Simulation summary

Within DFT (PBE), bcc iron (Im-3m) is found to have a V/N of 11.5 Å³/atom. In experiments on it, the volume is 11.78 Å³/atom (diffraction).